Computed values

Task: estimate the DFT-PBEsol result for AlB$_2$N$_3$ [I-4m2] (+1% (100) biaxial strain) (remark: without LO-TO splitting).
Answer: highest-frequency Γ mode without LO–TO splitting 1089 1/cm

Task: estimate the DFT-PBEsol result for C54 TiSi2 [Fddd] (at 12 GPa) (remark: without LO-TO splitting).
Answer: highest-frequency Γ mode without LO–TO splitting 489 1/cm

Q: What does PET-OMAD-S (machine-learned potential) give for matlockite-type BaClF (external pressure of 3 GPa) (remark: without LO-TO splitting)?
A: The highest-frequency Γ mode without LO–TO splitting is 296 1/cm.

Task: estimate the DFT-PBEsol result for hcp titanium (-0.8% (0001) biaxial strain) (remark: without LO-TO splitting).
Answer: highest-frequency Γ mode without LO–TO splitting 191 1/cm

Q: What does DFT-PBEsol give for gamma-CuBr [F-43m] (remark: without LO-TO splitting)?
A: The highest-frequency Γ mode without LO–TO splitting is 148 1/cm.
When CuBr (F-43m) is measured, the highest zone-centre phonon is 135 cm⁻¹ (77 K, inelastic neutron scattering).

Q: What does SevenNet-l3i5 (machine-learned potential) give for W2IrAg [Pmm2] (remark: without LO-TO splitting)?
A: The highest-frequency Γ mode without LO–TO splitting is 227 1/cm.

Task: estimate the DFT-PBE result for AgCd [Pm-3m] (at 3 GPa) (remark: without LO-TO splitting).
Answer: highest-frequency Γ mode without LO–TO splitting 146 1/cm

Q: What does MEAM (force field) give for hcp magnesium (external pressure of 2 GPa) (remark: without LO-TO splitting)?
A: The highest-frequency Γ mode without LO–TO splitting is 271 1/cm.
In the lab, Mg (hcp, P63/mmc) at ambient pressure shows a highest zone-centre phonon of 7.23 THz, or 241 cm⁻¹ (290 K, Γ3+ mode, from force-constant fit to measured phonon data).

Task: estimate the DFT-PBEsol result for KS$_2$Y [R-3m] (remark: without LO-TO splitting).
Answer: highest-frequency Γ mode without LO–TO splitting 269 1/cm

Task: estimate the DFT-r2SCAN result for C$_2$NbTa [P-6m2] (remark: without LO-TO splitting).
Answer: highest-frequency Γ mode without LO–TO splitting 670 1/cm

Q: What does DFT-r2SCAN give for rock-salt scandium arsenide (external pressure of 5 GPa) (remark: without LO-TO splitting)?
A: The highest-frequency Γ mode without LO–TO splitting is 261 1/cm.

Task: estimate the DFT-PBEsol result for BaSb2O6 [P-31m] (remark: without LO-TO splitting).
Answer: highest-frequency Γ mode without LO–TO splitting 643 1/cm

Q: What does SevenNet-l3i5 (machine-learned potential) give for Cu3Au-type Cu$_3$Pt (+1.5% biaxial strain parallel to (111), zero out-of-plane strain) (remark: without LO-TO splitting)?
A: The highest-frequency Γ mode without LO–TO splitting is 208 1/cm.

Task: estimate the DFT (LDA) result for α-hafnium (external pressure of 4.5 GPa) (remark: without LO-TO splitting).
Answer: highest-frequency Γ mode without LO–TO splitting 125 1/cm

Task: estimate the MACE-MPA-0 (machine-learned potential) result for AlLiSi [F-43m] (remark: without LO-TO splitting).
Answer: highest-frequency Γ mode without LO–TO splitting 347 1/cm

Q: What does rev-vdW-DF2 give for titanium nitride (remark: without LO-TO splitting)?
A: The highest-frequency Γ mode without LO–TO splitting is 526 1/cm.